Crystal; Symmetry; Case; Theory; Remark; Result; measured
SrCoSO2; P4/mmm; -; DFT-PBE; -; net magnetization 0.5 μ_B/atom; -
InGaP₂; P3m1, no. 156; -0.75% biaxial strain in the (10-10) plane; DFT-PBEsol; -; "total energy per atom referenced to zero strain 1.064 meV per atom; average in-plane normal stress (+ tensile, − compressive) -1.077 GPa"; -
WMo₃S₈; Imm2, no. 44; -1% biaxial strain in the (010) plane; PET-OMat-S+D3(BJ) (machine-learned potential); -; atomic volume 17 Å³ per atom; -
In₂NP; R3m, no. 160; -; LAK; -; density of states N(E) averaged over approximately EF ± 0.2 eV 0.075 states/eV per atom; -
orthorhombic germanium monosulfide; -; -; optB88-vdW; -; formation enthalpy -0.5 eV/atom; formation enthalpy = -69 kJ/mol, or -0.358 eV/atom (orthorhombic)
Sc3C2Cl; P-3m1; -; SevenNet-0 (machine-learned potential); without LO-TO splitting; highest phonon wavenumber at q = 0 (without LO–TO splitting) 580 cm^-1; -
CoAl₃; P4/mmm, no. 123; +2.4% uniaxial strain along [100], other dimensions held; DFT-PBE; without LO-TO splitting; highest phonon wavenumber at q = 0 (without LO–TO splitting) 295 cm^-1; -
Sn₃SiO₈; Immm, no. 71; Imm2 order; MACE-MPA-0 (machine-learned potential); -; atomic volume 11 Å³ per atom; -
MoSe2; -; sheet; DFT-PBE; -; directionally averaged hole effective mass (harmonic mean) 0.632 mₑ; -
LaScO₃ (lanthanum scandate); P3m1, no. 156; -; DFT-PBEsol; -; calculated energy gap 3.6 eV; LaScO3 (Pnma): band gap = 6.0 eV (onset of optical conductivity)
half-Heusler HfCoBi; F-43m, no. 216; -; DFT-PBEsol; -; atomic volume 19 Å³ per atom; -
FeTaO₄ (iron(III) tantalate); F222, no. 22; -; DFT (r2SCAN); doubtful; me* 8.32 mₑ; -
rock-salt PbTe; Fm-3m; -; hybrid DFT (HSE06); -; calculated energy gap 1.0 eV; band gap = 0.31 eV (cubic, 298 K)
Y₂Hf₂O₅Se₂; I4/mmm, no. 139; at 4 GPa; DFT-PBEsol; -; me* 0.55 mₑ; -
cubic perovskite yttrium orthoaluminate; -; -; DFT-PBEsol; -; calculated energy gap 2.8 eV; -
In₂GaAlS₆; P-6m2, no. 187; -; PBE+D3; -; formation enthalpy -0.7 eV/atom; -